Formula; Space group; System; Method; Remark; Result; measured
tetragonal Ni4AgAl5; P4/mmm, tetragonal; -; GGA-PBEsol; -; "lowest optical phonon frequency at Γ (imaginary shown as negative) 68.02 cm^-1; ab-plane electron-phonon resistivity at 300 K 6.595 micro-ohm cm; c-axis resistivity due to electron-phonon scattering at 300 K 9.054 micro-ohm cm; dimensionless electron–phonon coupling λel-ph 0.283; electron mean free path at 300 K 16.69 nm"; -
rhombohedral ordered Mg0.25Hg0.25Zn0.5Te; R3m, rhombohedral; -; GGA-PBEsol; -; "elastic modulus C13 27.65 GPa; elastic modulus C33 78.69 GPa; elastic modulus C44 13.39 GPa; Poisson's ratio (Voigt–Reuss–Hill average) 0.331; longitudinal sound speed in the polycrystalline material 3.345 km/s; transverse elastic wave velocity in the polycrystal 1.680 km/s"; -
Ruddlesden-Popper Ba2SnO4; I4/mmm; +2% uniaxial strain along [110]; GLLB-SC; -; calculated smallest valence-to-conduction band gap at the same k-point 5.464 eV; -
W4SeTe7; Cm; -1.6% uniaxial strain along [001]; rVV10; -; "total energy per atom referenced to zero strain 2.542 meV/atom; uniaxial normal stress (compression negative) -1.981 GPa"; -
rhombohedral In6WO12; R-3, rhombohedral; ε = -3.6% along [0001], all other strain components zero; GGA-PBEsol; without LO-TO splitting; ω_max(Γ) 842 cm^-1; -
tetragonal Ti3PtCo2; P4/mmm, tetragonal; -; GGA-PBEsol; -; "density of states N(E) averaged over approximately EF ± 0.2 eV 1.104 states/eV per atom; DOS spin polarization near EF 17.68 %; Voigt–Reuss–Hill shear modulus 59.48 GPa; isotropic Young's modulus in the Voigt–Reuss–Hill (VRH) scheme 162.0 GPa; elastic modulus C11 261.1 GPa; elastic modulus C12 149.5 GPa"; -
tetragonal Zr4NiSn; I422, tetragonal; lattice fixed to that of Zr4NiGe; r²SCAN; -; bulk resistivity at room temperature 103.0 micro-ohm cm; -
LaCoH6; R-3m; -; PET-OMat-S (machine-learned potential); -; lowest optical phonon frequency at Γ (imaginary shown as negative) 85.70 cm^-1; -
BeMgZn2S4; P-42m; -1% biaxial strain in the (100) plane; r²SCAN; without LO-TO splitting; ω_max(Γ) 492 cm^-1; -
tetragonal MoCo4; I4/m, tetragonal; -; optPBE-vdW; -; total magnetic moment per atom 0.73 Bohr magnetons per atom; -
A15 V3Pt; Pm-3n, cubic; -; MS-PBEl; -; calculated VBM–CBM gap 0.00 eV; band gap 0 eV (a metal, no gap)
tetragonal TaHfMoRh; P4mm, tetragonal; -; HSEsol; -; calculated VBM–CBM gap 0.00 eV; -